Volume: calculated and measured

### CdAl2S4 (I-4)
| source | value | notes |
|---|---|---|
| PET-MAD-S 1.6 (machine-learned potential) | 22.74 Å³/atom | calculated |
| LDA | 21.4 Å³/atom | calculated |
| experiment | 22.82 Å³/atom | diffraction |

### La2(HPO3)3 (Pnma)
| source | value | notes |
|---|---|---|
| r2SCAN | 12.63 Å³/atom | calculated |
| experiment | 12.57 Å³/atom | 295 K, diffraction |

### CsErCdTe3 (Cmcm)
| source | value | notes |
|---|---|---|
| r2SCAN+rVV10 | 36.44 Å³/atom | calculated |
| r2SCAN | 37.88 Å³/atom | calculated |
| HSEsol | 36.22 Å³/atom | calculated |
| PBE | 38.77 Å³/atom | calculated |
| PBEsol | 36 Å³/atom | calculated |
| experiment | 36.59 Å³/atom | 293 K, diffraction |

### Cs3Ru2Cl9 (P63/mmc)
| source | value | notes |
|---|---|---|
| r2SCAN+rVV10 | 27.63 Å³/atom | calculated |
| experiment | 28.31 Å³/atom | diffraction |

### Pr3Si2S8I (C2/c)
| source | value | notes |
|---|---|---|
| r2SCAN+rVV10 | 24.09 Å³/atom | calculated |
| r2SCAN | 24.54 Å³/atom | calculated |
| experiment | 23.64 Å³/atom | diffraction |

### C6H12N6O10Zn (P-1)
| source | value | notes |
|---|---|---|
| r2SCAN+rVV10 | 9.03 Å³/atom | calculated |
| experiment | 9.57 Å³/atom | 220 K, diffraction |

### C28H10F8S4 (P21/c)
| source | value | notes |
|---|---|---|
| r2SCAN+D3(BJ)+SOC | 11.28 Å³/atom | calculated |
| rVV10 | 11.26 Å³/atom | calculated |
| HSE06+D3 | 11.69 Å³/atom | calculated |
| r2SCAN+D3(BJ) | 11.27 Å³/atom | calculated |
| experiment | 11.56 Å³/atom | 153 K, diffraction |

### K4I2O9 (P63/mmc)
| source | value | notes |
|---|---|---|
| r2SCAN | 17.13 Å³/atom | calculated |
| experiment | 17.10 Å³/atom | diffraction |

### CrUS3 (Pnma)
| source | value | notes |
|---|---|---|
| r2SCAN | 19.79 Å³/atom | calculated |
| experiment | 19.32 Å³/atom | diffraction |

### C8H18N4O5 (C2)
| source | value | notes |
|---|---|---|
| r2SCAN+rVV10 | 7.92 Å³/atom | calculated |
| experiment | 8.28 Å³/atom | 122 K, diffraction |

### C6H5N3OS (P21)
| source | value | notes |
|---|---|---|
| PBEsol+D3(BJ) | 9.678 Å³/atom | calculated |
| r2SCAN+D3(BJ) | 10.2 Å³/atom | calculated |
| PET-MAD-S 1.6+D3(BJ) (machine-learned potential) | 10.26 Å³/atom | calculated |
| rVV10 | 10.2 Å³/atom | calculated |
| r2SCAN+rVV10 | 10.04 Å³/atom | calculated |
| experiment | 10.86 Å³/atom | diffraction |

### C26H8F4N4S2 (P21/c)
| source | value | notes |
|---|---|---|
| r2SCAN+D3(BJ) | 11.46 Å³/atom | calculated |
| HSE06+D3 | 11.96 Å³/atom | calculated |
| rVV10 | 11.45 Å³/atom | calculated |
| experiment | 12.05 Å³/atom | 298 K, diffraction |

### CsBa2Nb3O10 (P4/mmm)
| source | value | notes |
|---|---|---|
| HSE06 | 15.55 Å³/atom | calculated |
| r2SCAN | 15.6 Å³/atom | calculated |
| PBE | 16 Å³/atom | calculated |
| experiment | 15.40 Å³/atom | diffraction |

### C30H15IN9 (P1)
| source | value | notes |
|---|---|---|
| r2SCAN+D3(BJ) | 11.92 Å³/atom | calculated |
| HSE06+D3(BJ) | 12.04 Å³/atom | calculated |
| rVV10 | 11.84 Å³/atom | calculated |
| vdW-DF2 | 12.5 Å³/atom | calculated |
| experiment | 12.37 Å³/atom | 298 K, diffraction |
| experiment | 12.48 Å³/atom | 293 K, diffraction |

### C4H2P2OCl4 (P-421m)
| source | value | notes |
|---|---|---|
| r2SCAN+D4 | 19.42 Å³/atom | calculated |
| r2SCAN+rVV10 | 18.96 Å³/atom | calculated |
| experiment | 19.62 Å³/atom | 193 K, diffraction |

### C4H8N12O6 (P21/c)
| source | value | notes |
|---|---|---|
| rVV10 | 9.651 Å³/atom | calculated |
| r2SCAN+rVV10 | 9.34 Å³/atom | calculated |
| experiment | 10.07 Å³/atom | 293 K, diffraction |